First-principles data

## trigonal ordered Sn₁.₅Si₁.₅C (P3m1)
r²SCAN results
volume: 18.5 Å³ per atom

## trigonal InGeO₃ (P3̄1m)
MACE-MPA-0 (machine-learned potential) results
volume: 15.2 Å³ per atom

## tetragonal CuNi₂Hf₃ (P4/mmm)
optB86b-vdW results
volume: 16.0 Å³ per atom

## BaYAg2 (P4/mmm)
vdW-DF-cx results
volume: 26.8 Å³ per atom

## moissanite-6H (carborundum), +1% isotropic strain within the (112̄0) plane
GGA-PBEsol results
volume: 10.5 Å³ per atom
experimental value: unstrained SiC (6-layer polytype, P63mc): volume 10.36 Å³/atom (diffraction)

## A15 PtCr₃, 1.5 GPa
r²SCAN results
volume: 12.4 Å³ per atom
experimental value: PtCr3 (Pm-3n) at ambient pressure: volume 13.03 Å³/atom (diffraction)

## hexagonal NiYSb (P6₃/mmc)
DFT-LDA results
volume: 19.7 Å³ per atom
experimental value: NiYSb (F-43m): volume 20.96 Å³/atom (diffraction)

## orthorhombic Pt₃Pd₃Co₂ (Fmmm)
r²SCAN results
volume: 14.3 Å³ per atom

## Rh3AsP (I212121), +0.8% biaxial strain in the (100) plane
r²SCAN+rVV10+SOC results
volume: 14.6 Å³ per atom

## tetragonal AlAuSc₂ (P4/mmm)
HSE results
volume: 19.7 Å³ per atom

## monoclinic Ba₆SeSTe₄ (C2/m)
GGA-PBEsol results
volume: 38.8 Å³ per atom

## tetragonal ordered K₀.₅Cs₀.₅LiS (P4mm)
PET-MAD-S 1.6 (machine-learned potential) results
volume: 24.4 Å³ per atom